PET-OMAD-S (machine-learned potential) run on Pd2BiSn (#187) finished: formation enthalpy = -0.42 eV atom⁻¹
PET-MAD-S 1.6 (machine-learned potential) run on LuH3O3 (#173), -3% (11-20) biaxial strain (remark: doubtful) finished: mean atomic volume = 8.0 Å3/atom
PET-MAD-S 1.6 (machine-learned potential) run on ScInN2 (#166) (remark: without LO-TO splitting) finished: highest-frequency Γ mode without LO–TO splitting = 607 cm^-1
GGA-PBEsol run on MgHgSeTe (#160) (remark: doubtful: the gap is so narrow that the bands may be inverted) finished: average electron effective mass = 0.04 m0
HSE06@PBE run on α-WO3 (#129) finished: calculated VBM–CBM gap = 2.18 eV; vs observed: WO3 (monoclinic, P21/c): band gap 2.61 eV (powder, UV-vis diffuse reflectance)
r²SCAN run on NaGa3Al (#191) (remark: doubtful) finished: average DOS within approximately ±0.2 eV of the Fermi level = 0.323 states/eV per atom
PET-OMat-S (machine-learned potential) run on Ca2TiMnO6 (#123) (remark: not the ground state) finished: C44 = 92.11 GPa
DFT-LDA run on K6Si2O7 (P21/c) finished: average electron effective mass = 0.47 m0
GGA-PBEsol run on In2SbAs (#115) finished: C44 = 28.32 GPa, Poisson's ratio ν_H in the Hill approximation = 0.298, empirically predicted hardness H_V = 3.300 GPa, polycrystalline longitudinal sound velocity = 3.717 km/s, transverse wave speed c_T in a polycrystalline solid = 1.993 km/s, elastic Debye temperature θ_D = 208.4 K
GGA-PBE run on Ta3CN2 (Amm2), +0.8% uniaxial strain along [100] finished: calculated VBM–CBM gap = 0.00 eV
GGA-PBE run on HfNb4C5 (#166), under biaxial strain of +2.4% in the (0001) plane, other dimensions fixed (remark: doubtful) finished: average DOS within approximately ±0.2 eV of the Fermi level = 0.251 states/eV per atom
GGA-PBEsol run on Sn3GeO8 (#47), -1.5% (001) biaxial strain finished: mean atomic volume = 11.3 Å3/atom